Simulation summary

BaMnPBi (space group I4/mmm) / DFT-PBEsol / atomic volume: 26.2 Å3/atom
InN (space group F-43m) / AM05+SOC / atomic volume: 15.5 Å3/atom; vs measured: InN (P63mc): volume 15.39 Å³/atom (diffraction)
RbAlO2 (space group Fd-3m) / RPBE / atomic volume: 17.2 Å3/atom; vs measured: volume 15.47 Å³/atom (diffraction)
LiCuIn2Se4 (space group I-4), -3.6% biaxial strain in the (001) plane / PET-OMAD-S (machine-learned potential) / atomic volume: 24.1 Å3/atom